Simulation summary

CuBiS$_2$ (Pnma) was studied in DFT-r2SCAN, where its volume equals 22.0 Å³/atom. Experiment gives it a volume of 21.85 Å³/atom (diffraction).
CaTi$_2$O$_5$ (Pmmn) was studied in MACE-MPA-0 (machine-learned potential), where its volume equals 13.5 Å³/atom.
Within DFT-PBE, MnCdPI (P3m1) is found to have a volume of 23.7 Å³/atom.
Within DFT-r2SCAN, Na$_6$ZnGe$_2$ (C2/m) is found to have a volume of 24.6 Å³/atom.
Within DFT (LDA), ordered PbSe$_{0.25}$S$_{0.75}$ (Pm$\bar{3}$m) is found to have a volume of 25.5 Å³/atom.
Within DFT (LDA), Sc2SbAsSe4Te2 (Pm) is found to have a volume of 24.7 Å³/atom.
Within DFT-PBEsol, LiNO₂ (No. 44) is found to have a volume of 10.1 Å³/atom.
LaCu$_2$ (P6/mmm) was studied in SevenNet-0 (machine-learned potential), where its volume equals 20.6 Å³/atom. In the lab, LaCu2 (P6/mmm) shows a volume of 20.76 Å³/atom (diffraction).
Within EAM (force field), L10 NiFe (P4/mmm) is found to have a volume of 10.3 Å³/atom. When it is measured, the volume is 11.49 Å³/atom (diffraction).
TaWMoP3 (Pm) was studied in DFT (LDA), where its volume equals 14.5 Å³/atom.
Si$_5$C$_3$ (P$\bar{4}$3m) was studied in revPBE, where its volume equals 12.8 Å³/atom.
ordered Sc$_{0.5}$In$_{0.5}$N (P3m1) was studied in MACE-MPA-0+D3(BJ) (machine-learned potential), where its volume equals 14.8 Å³/atom.
ordered In$_{0.5}$Ga$_{0.5}$N (Pmn2$_1$) was studied in revPBE, where its volume equals 14.2 Å³/atom.
CuPt-ordered In$_{0.5}$Al$_{0.5}$P was studied in DFT-PBE, where its volume equals 23.5 Å³/atom.
Within MACE-MPA-0 (machine-learned potential), zinc-blende AlP (F-43m) is found to have a volume of 20.7 Å³/atom.
Within DFT-PBEsol, GeSi$_5$ (Pm) is found to have a volume of 20.4 Å³/atom.
Within PET-MAD-S 1.6 (machine-learned potential), K$_4$AgAuSbAs (Cm) is found to have a volume of 31.9 Å³/atom.
Li$_2$AgAl (F$\bar{4}$3m) was studied in PET-OMat-S (machine-learned potential), where its volume equals 15.7 Å³/atom. Experimentally, Li2AgAl (F-43m) has a volume of 16.00 Å³/atom (diffraction).
MgSn$_2$O$_3$ (C2/m) was studied in PBE+D3(BJ), where its volume equals 17.3 Å³/atom.
Within DFT-PBEsol, ZrVB$_4$ (Immm) is found to have a volume of 9.0 Å³/atom.
Au$_2$Ag (P$\bar{3}$m1) was studied in PET-MAD-S 1.6 (machine-learned potential), where its volume equals 17.7 Å³/atom.
YInGa$_3$Al$_3$N$_8$ (Pm) was studied in DFT-PBEsol, where its volume equals 12.2 Å³/atom.
L12 CuNi$_3$ was studied in EAM (force field), where its volume equals 11.3 Å³/atom.
In$_2$AlGaP$_3$As (Pmm2) was studied in DFT-PBE, where its volume equals 24.2 Å³/atom.